When triclinic NaMn3C4O12 (space group #2) is calculated with r2SCAN+U (remark: the magnetic order is undecided), the largest atomic moment is 4.29 μB, the magnetisation is 0.23 T and the lead of parallel spins over the best other order is -7 meV per magnetic atom. We ran r2SCAN+rVV10 on hexagonal ReCs6As4 (space group #186) (remark: the magnetic order is undecided) and found that its largest atomic moment is 0.09 μB, its magnetisation is 0.01 T and its size of the spin polarisation at Fermi level is 19 %. When hexagonal CoFe4Th (space group #187) is calculated with r²SCAN, the largest atomic moment is 2.73 μB, the magnetisation is 1.39 T, the size of the spin polarisation at Fermi level is 56 % and the lead of parallel spins over the best other order is 90 meV per magnetic atom. When trigonal Mn3Si2Se6 (space group #163) is calculated with r²SCAN, the largest atomic moment is 4.44 μB, the magnetisation is 0.24 T and the lead of parallel spins over the best other order is -50 meV per magnetic atom. When double perovskite OsNiLa2O6 is calculated with r²SCAN, the largest atomic moment is 1.58 μB, the magnetisation is 0.00 T and the lead of parallel spins over the best other order is -36 meV per magnetic atom. We ran r2SCAN+U on monoclinic CuAs2O6 (space group #12) and found that its largest atomic moment is 0.78 μB, its magnetisation is 0.00 T and its lead of parallel spins over the best other order is -7 meV per magnetic atom. When hausmannite (Mn3O4) is calculated with r²SCAN, the largest atomic moment is 3.91 μB, the magnetisation is 0.00 T and the lead of parallel spins over the best other order is -84 meV per magnetic atom. In experiments on Mn3O4 (I41/amd), the ordered moment is 3.25 μB (hausmannite, for Mn, 4.7 K, octahedral B' site) and the saturation magnetisation is 0.274 T (body-centred tetragonal, 0 K). When SrYPd (space group P21/c) is calculated with r²SCAN, the largest atomic moment is 0.07 μB, the magnetisation is 0.04 T and the size of the spin polarisation at Fermi level is 0.00 %. We ran r²SCAN on tetragonal FeNb4Si (space group #124) and found that its largest atomic moment is 1.86 μB, its magnetisation is 0.00 T, its size of the spin polarisation at Fermi level is 0.00 % and its lead of parallel spins over the best other order is -20 meV per magnetic atom. We ran r²SCAN on orthorhombic NiSbO4 (space group #65) and found that its largest atomic moment is 1.00 μB, its magnetisation is 0.19 T, its size of the spin polarisation at Fermi level is 100 % and its lead of parallel spins over the best other order is 13 meV per magnetic atom. When rhombohedral MnCa4O5 (space group #166) is calculated with r²SCAN, the largest atomic moment is 4.27 μB, the magnetisation is 0.00 T and the lead of parallel spins over the best other order is -10 meV per magnetic atom. When MgFeO4B warwickite is calculated with r2SCAN+U, the largest atomic moment is 3.97 μB, the magnetisation is 0.00 T and the lead of parallel spins over the best other order is -19 meV per magnetic atom. We ran r²SCAN on orthorhombic Mn2WB4 (space group #71) and found that its largest atomic moment is 2.16 μB, its magnetisation is 0.82 T, its size of the spin polarisation at Fermi level is 29 % and its lead of parallel spins over the best other order is 19 meV per magnetic atom. We ran r2SCAN+U on tetragonal V2Cu2BaO8 (space group #122) and found that its largest atomic moment is 0.71 μB, its magnetisation is 0.00 T and its lead of parallel spins over the best other order is -13 meV per magnetic atom. We ran r²SCAN on VFe14Al (space group Cmmm) and found that its largest atomic moment is 2.83 μB, its magnetisation is 2.06 T and its size of the spin polarisation at Fermi level is 23 %. When cubic CdNi6Y12 (space group #204) is calculated with r²SCAN (remark: the magnetic order is undecided), the largest atomic moment is 0.08 μB, the magnetisation is 0.05 T and the size of the spin polarisation at Fermi level is 3 %. We ran r²SCAN on hexagonal Nb3MnS6 (space group #182) and found that its largest atomic moment is 4.13 μB, its magnetisation is 0.27 T, its size of the spin polarisation at Fermi level is 55 % and its lead of parallel spins over the best other order is 19 meV per magnetic atom. We ran GGA-PBEsol on triclinic V2CuO6 (space group #2) and found that its largest atomic moment is 0.55 μB, its magnetisation is 0.00 T and its lead of parallel spins over the best other order is -1 meV per magnetic atom. When it is measured, the ordered moment is 0.72 μB (for Cu, assuming one of two possible magnetic structures, extrapolated to 0 K, by neutron diffraction, on a powder). When triclinic Fe3Bi2Li5O10 (space group #1) is calculated with r2SCAN+U, the largest atomic moment is 3.88 μB, the magnetisation is 0.00 T and the lead of parallel spins over the best other order is -11 meV per magnetic atom. When Ti2WO6 (space group P-31m) is calculated with r2SCAN+U, the largest atomic moment is 0.94 μB, the magnetisation is 0.24 T and the lead of parallel spins over the best other order is 2 meV per magnetic atom. We ran r²SCAN on Mg2VO3 (space group P-3m1) and found that its largest atomic moment is 2.09 μB, its magnetisation is 0.00 T and its lead of parallel spins over the best other order is -361 meV per magnetic atom. We ran r²SCAN on Co2MnAl (space group Fm-3m) and found that its largest atomic moment is 2.86 μB, its magnetisation is 1.06 T, its size of the spin polarisation at Fermi level is 37 % and its lead of parallel spins over the best other order is 40 meV per magnetic atom. Experimentally, it has a saturation magnetisation of 0.988 T (bulk). We ran r²SCAN on orthorhombic ZnFe4 (space group #69) (remark: the magnetic order is undecided) and found that its largest atomic moment is 2.79 μB, its magnetisation is 2.03 T, its size of the spin polarisation at Fermi level is 42 % and its lead of parallel spins over the best other order is 3 meV per magnetic atom. We ran r²SCAN on Pr2Co2GaC (space group Immm) (remark: 4f moments left out) and found that its largest atomic moment is 0.82 μB, its magnetisation is 0.00 T, its size of the spin polarisation at Fermi level is 0.00 % and its lead of parallel spins over the best other order is -22 meV per magnetic atom.